Computed values

Formula; Space group; System; Theory; Remark; Result; lab value
Ti3MoAl2; No. 164; -; SCAN+rVV10; doubtful: it includes the strain energy of another functional's geometry; heat of formation -0.42 eV atom⁻¹; -
GeSi2; No. 119; -; r2SCAN; -; volume per atom 20.9 Å³/atom; -
Mg3CdO4; No. 25; -; PBEsol; -; "min. optical phonon freq. at Γ (imag. as negative) 67.72 1/cm; isotropic average of the lattice thermal conductivity tensor at 300 K 9.657 W/(m K); lattice thermal conductivity (κxx + κyy + κzz)/3 at 300 K with one isotope per element 9.823 W/(m K)"; -
Li2CdSnS4; No. 121; -1.5% biaxial strain in the (001) plane; MACE-MPA-0+D3(BJ) (machine-learned potential); -; volume per atom 21.8 Å³/atom; unstrained Li2CdSnS4 (Pmn21): volume 22.48 Å³/atom (296 K, diffraction)
BaRhIrAl2; No. 119; -; r2SCAN; doubtful; "free-carrier plasma energy in the c direction 2.251 eV; ρ0 × λ (∥ c) 44.80 10⁻¹⁶ Ω m²"; -
ZnHfN2; No. 156; -; PET-OMat-S (machine-learned potential); -; "isotropic average of the lattice thermal conductivity tensor at 300 K 7.695 W/(m K); 300 K lattice thermal conductivity (LTC) transverse to the c axis 8.342 W/(m K); c-axis κ_lat at 300 K 6.402 W/(m K); lattice thermal conductivity (κxx + κyy + κzz)/3 at 300 K with one isotope per element 7.807 W/(m K)"; -
CdZnTe2; R3m; -; Stillinger-Weber (force field); -; min. optical phonon freq. at Γ (imag. as negative) 36.56 1/cm; -
Ga4Se5S; Cm; -; HSE06; -; heat of formation -0.71 eV atom⁻¹; -
SrCaCu2As2; No. 164; -; r2SCAN; without LO-TO splitting; highest phonon wavenumber at q = 0 (without LO–TO splitting) 223 1/cm; -
KLa2FeO6; No. 148; -; r2SCAN; -; heat of formation -2.54 eV atom⁻¹; -
TiNbGe2As2; No. 99; -; r2SCAN; without LO-TO splitting; highest phonon wavenumber at q = 0 (without LO–TO splitting) 292 1/cm; -
CuCl3; No. 12; -3.6% uniaxial strain along [001]; r²SCAN+D3(BJ); -; magnetization M 0.00 Bohr magnetons per atom; -
GaAlSb2; No. 122; -; r²SCAN+rVV10; -; electron effective mass 0.16 m0; -
hexagonal diamond (C); -; -; r2SCAN; -; "a-axis lattice constant 2.505 Å; cell length c 4.172 Å; mass per unit volume 3.518 g/cm³; mean NN distance 1.538 Å; average distance between C and its 4 nearest neighbours 1.544 Å"; "a = 2.518, c = 4.178 Å (polycrystal, XRD); C (hexagonal (graphite), P63/mmc): density 2.25 g/cm³"
CaLaRhPd; No. 5; -; HISS; -; calculated VBM–CBM gap 0.00 eV; -
Al2Te3; No. 9; at 1.5 GPa; r2SCAN; -; volume per atom 31.0 Å³/atom; -
ZrNbAl4; No. 191; -; PBEsol; -; volume per atom 16.8 Å³/atom; -
PrAuSn; No. 186; -; PBEsol+SOC; -; "density of states within about 0.2 eV of the Fermi energy 2.399 states/eV per atom; maximum local spin moment 1.941 Bohr magnetons; magnitude of the largest atomic orbital magnetic moment 1.782 Bohr magnetons"; -
Nb5Ge; No. 65; -; HSE06; -; "density of states within about 0.4 eV of the Fermi energy 0.630 states/eV per atom; Hill-averaged shear modulus GH 59.48 GPa; polycrystalline Young's modulus (Hill) 161.2 GPa; max. Γ phonon freq. (computed cell) 255.1 1/cm; VRH Poisson's ratio 0.355; longitudinal wave speed cL in a polycrystal 5.547 km s⁻¹"; -
BeCu2Br4; I-42m; -; MACE-MPA-0 (machine-learned potential); -; "elastic constant C44 16.64 GPa; VRH Poisson's ratio 0.281; longitudinal wave speed cL in a polycrystal 3.122 km s⁻¹; transverse acoustic velocity vT in polycrystalline form 1.724 km s⁻¹; Debye temperature from elastic wave velocities 195.1 K"; -
Zr2TiCu; No. 123; -; HISS; without LO-TO splitting; highest phonon wavenumber at q = 0 (without LO–TO splitting) 249 1/cm; -
Sr2ScNbO6; R-3; -; TPSSh; -; calculated smallest direct gap 4.197 eV; -
ScCu4Zn; No. 216; -; PET-OMat-S (machine-learned potential); -; "Hill-averaged shear modulus GH 50.50 GPa; polycrystalline Young's modulus (Hill) 131.6 GPa; elastic constant C11 165.9 GPa; elastic constant C12 83.67 GPa; elastic constant C44 57.93 GPa; VRH Poisson's ratio 0.303"; -
Y4Co4InGa; No. 12; -; r2SCAN; -; magnetization M 0.36 Bohr magnetons per atom; -
In2Al2PAs3; Cm; -; vdW-DF-cx; -; volume per atom 24.9 Å³/atom; -
Ti3TaGa2N2; No. 156; -; r²SCAN+SOC; -; density of states within about 0.2 eV of the Fermi energy 0.445 states/eV per atom; -
HfSn2Te6; No. 148; at 2 GPa; HSE06+D3(BJ); -; density of states within about 0.2 eV of the Fermi energy 0.456 states/eV per atom; -
rutile VO2; P42/mnm; +1.5% biaxial strain in the (110) plane; r2SCAN; -; "a-axis lattice constant 4.563 Å; cell length c 2.873 Å; mass per unit volume 4.606 g/cm³; mean NN distance 1.921 Å; shortest bond length from O to its first coordination sphere 1.915 Å; maximum first-shell bond length around oxygen 1.973 Å"; "unstrained VO2 (rutile, P42/mnm): a = 4.54 Å (X-ray diffraction); unstrained VO2 (tetragonal, P42/mnm): density 4.65 g/cm³ (theoretical density)"
V6SnGe; No. 200; -; HSE06; -; heat of formation -0.27 eV atom⁻¹; -
AuPt2Zn; No. 119; -; vdW-DF3-opt1; -; "density of states within about 0.2 eV of the Fermi energy 0.556 states/eV per atom; mean Fermi velocity ⟨vF⟩ 4.497 10⁵ m/s"; -
Ba2FeLi; No. 160; -; HSE06; not the ground state; magnetization M 0.75 Bohr magnetons per atom; -
TaNbFe; No. 74; -; MACE-MPA-0 (machine-learned potential); without LO-TO splitting; highest phonon wavenumber at q = 0 (without LO–TO splitting) 293 1/cm; -